Computed values

| Formula | Symmetry | System | Method | Remark | Result | experiment |
|---|---|---|---|---|---|---|
| GeSb4Se7 | P-3m1 | +1.5% uniaxial strain along [1-100] | r2SCAN+rVV10 | - | unit-cell parameter a 4.061 Å; lattice parameter c 22.40 Å; volumetric mass density 5.828 g/cm3; nearest-neighbor distance averaged over all atoms 2.813 Å; minimum first-shell distance around Se 2.787 Å; distance from Se to its farthest first-shell neighbor 3.003 Å | - |
| orthorhombic GaCoGe | Pnma | -2.25% biaxial strain in the (001) plane | r2SCAN | - | unit-cell parameter a 7.594 Å; unit-cell edge length b 3.889 Å; lattice parameter c 5.693 Å; volumetric mass density 7.952 g/cm3; nearest-neighbor distance averaged over all atoms 2.354 Å; minimum first-shell distance around Co 2.341 Å | - |
| tetragonal Cr2V3 | I4/mmm | - | r2SCAN | - | unit-cell parameter a 2.911 Å; lattice parameter c 14.60 Å; volumetric mass density 6.896 g/cm3; nearest-neighbor distance averaged over all atoms 2.491 Å | - |
| stannite-type CZGeSe | - | - | r2SCAN | - | unit-cell parameter a 5.579 Å; lattice parameter c 11.19 Å; volumetric mass density 5.541 g/cm3; nearest-neighbor distance averaged over all atoms 2.405 Å; minimum first-shell distance around Se 2.392 Å; distance from Se to its farthest first-shell neighbor 2.477 Å | a = 5.61 Å (reported as stannite, Cu/Zn disorder likely, X-ray diffraction), density 5.5 g/cm³ (tetragonal stannite, observed) |
| SnSc6Te10 | R-3m | +1.5% biaxial strain in the (0001) plane | HSE06+D3 | - | unit-cell parameter a 4.225 Å; lattice parameter c 102.7 Å; volumetric mass density 5.222 g/cm3; nearest-neighbor distance averaged over all atoms 2.915 Å; minimum first-shell distance around Sn 3.121 Å; distance from Sn to its farthest first-shell neighbor 3.121 Å | - |
| ZnHg2SSe2 | P3m1 | at 1.5 GPa | r2SCAN | - | unit-cell parameter a 3.861 Å; lattice parameter c 9.671 Å; volumetric mass density 8.731 g/cm3; nearest-neighbor distance averaged over all atoms 2.709 Å; minimum first-shell distance around Hg 2.800 Å; distance from Hg to its farthest first-shell neighbor 2.838 Å | - |
| monoclinic ordered ZrS1.5Se0.5 | C2/m | - | rev-vdW-DF2 | - | unit-cell parameter a 15.93 Å; unit-cell edge length b 3.688 Å; lattice parameter c 12.39 Å; volumetric mass density 4.154 g/cm3; nearest-neighbor distance averaged over all atoms 2.574 Å; conventional unit cell angle β 128.3 deg | - |
| tetragonal AuNiCr2 | P4/mmm | - | PBEsol | - | unit-cell parameter a 3.618 Å; lattice parameter c 3.910 Å; volumetric mass density 11.67 g/cm3; nearest-neighbor distance averaged over all atoms 2.558 Å; minimum first-shell distance around Cr 2.558 Å; distance from Cr to its farthest first-shell neighbor 2.664 Å | - |
| monoclinic Ni3Pt4CoSi4 | Pm | - | r2SCAN | - | unit-cell parameter a 5.880 Å; unit-cell edge length b 3.677 Å; lattice parameter c 7.028 Å; volumetric mass density 12.33 g/cm3; nearest-neighbor distance averaged over all atoms 2.306 Å; conventional unit cell angle β 91.97 deg | - |
| hexagonal GaNiTa | P-62m | +2% biaxial strain in the (0001) plane | r2SCAN | - | unit-cell parameter a 6.419 Å; lattice parameter c 3.599 Å; volumetric mass density 12.00 g/cm3; nearest-neighbor distance averaged over all atoms 2.493 Å; minimum first-shell distance around Ga 2.425 Å; distance from Ga to its farthest first-shell neighbor 2.439 Å | - |
| triclinic Zn4CdMgS2Se4 | P1 | - | PBEsol | - | unit-cell parameter a 6.935 Å; unit-cell edge length b 6.935 Å; lattice parameter c 6.939 Å; volumetric mass density 4.748 g/cm3; nearest-neighbor distance averaged over all atoms 2.393 Å | - |
| monoclinic elemental nitrogen (N) | C2/m | at 1 GPa | HSE06+D3 | doubtful: the cell may not be fully relaxed | unit-cell parameter a 5.626 Å | - |
| rhombohedral Mg7S2Se2Te3 | R3m | -1.5% biaxial strain in the (11-20) plane | HSE06 | - | unit-cell parameter a 4.257 Å; lattice parameter c 72.98 Å; volumetric mass density 3.323 g/cm3; nearest-neighbor distance averaged over all atoms 2.558 Å; minimum first-shell distance around Se 2.553 Å; distance from Se to its farthest first-shell neighbor 2.599 Å | - |
| trigonal Mo3WSe3Te5 | P3m1 | -3% biaxial strain in the (0001) plane | rev-vdW-DF2 | - | unit-cell parameter a 3.344 Å; lattice parameter c 27.80 Å; volumetric mass density 8.308 g/cm3; nearest-neighbor distance averaged over all atoms 2.625 Å; minimum first-shell distance around W 2.710 Å; distance from W to its farthest first-shell neighbor 2.712 Å | - |
| orthorhombic Fe2MnSi3 | Cmmm | - | PBEsol | - | unit-cell parameter a 4.787 Å; unit-cell edge length b 8.394 Å; lattice parameter c 3.849 Å; volumetric mass density 5.388 g/cm3; nearest-neighbor distance averaged over all atoms 2.377 Å | - |
| orthorhombic C14H8ClNO2 | P212121 | at 1.5 GPa | r2SCAN+D3(BJ) | - | unit-cell parameter a 6.649 Å; unit-cell edge length b 6.982 Å; lattice parameter c 21.15 Å; volumetric mass density 1.743 g/cm3; nearest-neighbor distance averaged over all atoms 1.183 Å; minimum first-shell distance around Cl 1.727 Å | C14H8ClNO2 (P212121): a = 6.819, b = 7.706, c = 21.749 Å (294 K, diffraction, on the paper's own axes) |
| Ge2SnSiO8 | Pmmm | -2% uniaxial strain along [001] | r2SCAN | - | unit-cell parameter a 2.934 Å; unit-cell edge length b 6.238 Å; lattice parameter c 6.233 Å; volumetric mass density 6.114 g/cm3; nearest-neighbor distance averaged over all atoms 1.854 Å; minimum first-shell distance around O 1.743 Å | - |
| hexagonal V5Ge3 | P63/mcm | -3% biaxial strain in the (0001) plane | r2SCAN | - | unit-cell parameter a 7.045 Å; lattice parameter c 4.994 Å; volumetric mass density 7.312 g/cm3; nearest-neighbor distance averaged over all atoms 2.439 Å; minimum first-shell distance around Ge 2.420 Å; distance from Ge to its farthest first-shell neighbor 2.920 Å | unstrained V5Ge3 (P63/mcm): a = 7.277, c = 4.963 Å (diffraction) |
| monoclinic In4SiS4 | Cc | - | PBEsol | - | unit-cell parameter a 13.69 Å; unit-cell edge length b 10.85 Å; lattice parameter c 6.563 Å; volumetric mass density 4.657 g/cm3; nearest-neighbor distance averaged over all atoms 2.439 Å; conventional unit cell angle β 115.7 deg | - |
| ZrTe2 | R-3m | - | r2SCAN+D3(BJ) | - | unit-cell parameter a 3.986 Å; lattice parameter c 20.91 Å; volumetric mass density 6.000 g/cm3; nearest-neighbor distance averaged over all atoms 2.904 Å; shortest interatomic distance involving Zr 2.904 Å | ZrTe2 (P-3m1): density 6.38 g/cm³ |
| trigonal ordered TiS1.5Te0.5 | P3m1 | at 6 GPa | r2SCAN+D3(BJ) | - | unit-cell parameter a 3.394 Å; lattice parameter c 11.27 Å; volumetric mass density 4.720 g/cm3; nearest-neighbor distance averaged over all atoms 2.440 Å; minimum first-shell distance around S 2.348 Å; distance from S to its farthest first-shell neighbor 2.406 Å | - |
| monoclinic Ni7Fe3 | C2/m | +4.5% biaxial strain in the (001) plane | r2SCAN | - | unit-cell parameter a 13.34 Å; unit-cell edge length b 3.693 Å; lattice parameter c 4.871 Å; volumetric mass density 8.311 g/cm3; nearest-neighbor distance averaged over all atoms 2.430 Å; minimum first-shell distance around Fe 2.426 Å | - |
| trigonal Sn4GeS4Se6 | P3m1 | +2.4% uniaxial strain along [0001] | HSE06+D3 | - | unit-cell parameter a 3.697 Å; lattice parameter c 31.82 Å; volumetric mass density 5.066 g/cm3; nearest-neighbor distance averaged over all atoms 2.602 Å; minimum first-shell distance around Se 2.570 Å; distance from Se to its farthest first-shell neighbor 2.670 Å | - |
| CdHg3S2Te2 | R3m | +1% uniaxial strain along [1-100] | r2SCAN | - | unit-cell parameter a 4.450 Å; lattice parameter c 43.32 Å; volumetric mass density 6.986 g/cm3; nearest-neighbor distance averaged over all atoms 2.660 Å; minimum first-shell distance around Hg 2.550 Å; distance from Hg to its farthest first-shell neighbor 2.845 Å | - |